With BLYP, we obtain for a neutral N vacancy (site 1 of 4) in α-Si3N4 (P31c) (28-atom cell) a calculated largest spacing between adjacent energy levels near the Fermi level of 1.416 eV and a calculated highest occupied to lowest unoccupied eigenvalue gap of 0.444 eV. Experiment gives undoped Si3N4 (P31c) an optical gap of 5.6 eV (powder, diffuse reflectance edge).
With LDA, we obtain for t-zirconium dioxide(100) surface (5.4 Å thick) (remark: doubtful: it includes the strain energy of another functional's geometry) a surface energy σ of 2.21 J/m². Measurements on ZrO2 (tetragonal, P42/nmc) find a mean surface energy of 0.9 J/m² (powder, nanostructure, surface enthalpy, nanocrystalline, area from XRD crystallite size, oxide melt solution calorimetry).
Calculations on hafnium zirconium iridium silicide (Hf₄Zr₃IrSi₈) (Pm) with PET-OMat-S (machine-learned potential) yield a formation energy from the elements of -0.76 eV/atom.
With HSE06@PBE, we obtain for thortveitite-type yttrium pyrosilicate a calculated Eg of 6.69 eV.
With PBEsol, we obtain for ordered AgIn₀.₅Ga₀.₅Se₂(100) surface (I4̄) (12.0 Å thick) a conduction band minimum below the vacuum level of 5.23 eV.
With PBE, we obtain for a (010)-oriented surface of hafnium tantalum niobium oxide (HfTa₂NbO₈) (Imm2) (3.5 Å thick) an average nearest-neighbor distance of 1.960 Å, a distance between the top and bottom atomic planes of the slab of 2.520 Å and a separation of the closest pair of atoms of 1.922 Å.
Calculations on a Sb-on-Sn substitution (site 3 of 4) in ordered SnS₀.₅Se₁.₅ (P2/m) (Sb doping level: 12.5%) with r2SCAN+D3(BJ) (remark: doubtful: the moment doesn't fit the electron count, so bands are partly filled on this k-mesh) yield a cell spin magnetic moment of 0.562 Bohr magnetons and a largest on-site spin moment of 0.083 Bohr magnetons.
With r2SCAN+D3(BJ), we obtain for a sheet of Mo2SSe3 (Pmn21) (2 layers) a calculated Eg of 1.15 eV.
Calculations on a Sc-on-Ti substitution in ordered Hf₀.₅Ti₀.₅O₂ (Pmc2₁) (site fraction 1/4) with PBEsol yield an energy of substitution of 1.68 eV.
With PBEsol, we obtain for bismuth antimonide (Bi₃Sb) (Fm3̄m) a calculated Eg of 0.00 eV.
With PBE, we obtain for K2PbPBr (Cmmm) (remark: doubtful: the k-mesh, or the interpolation on it, may be too coarse) an ω_max(Γ) of the simulation cell of 268.7 cm^-1.
With r2SCAN+rVV10+SOC, we obtain for a Pb-on-Ga substitution in ordered YSc₀.₅Ga₀.₅N₂ (R3m) (site fraction 1/4) (remark: doubtful: it includes the strain energy of another functional's geometry) an energy of substitution of 3.02 eV.
With BLYP, we obtain for the neutral Mn vacancy in Au-Mn-Sn compound AuMnSn (F4̄3m) (24-atom supercell, elemental reference states) (remark: doubtful: it includes the strain energy of another functional's geometry) a defect formation enthalpy ΔHf of -0.08 eV.
Calculations on a freestanding sheet of CdCl₂ (cadmium(II) chloride) (R3̄m) (3-layer slab) with HSE06 yield a conduction band minimum below the vacuum level of 3.78 eV.
With PBE, we obtain for a Hf-on-Nb substitution (6-fold site) in niobium boride (Nb₃B₂) (P4/mbm) (site fraction 1/18) a lattice parameter along the a axis of 6.225 Å, a cell parameter along the c axis of 3.306 Å, a mean dopant-site bond length (CN = 6) of 2.502 Å and a relative change in volume per atom of 0.699 %.
Calculations on a sheet of SnGe3C4 with SCAN (remark: doubtful: it includes the strain energy of another functional's geometry) yield an alloy formation energy referenced to the corresponding GeC and SnC sheets of 42.39 meV per atom.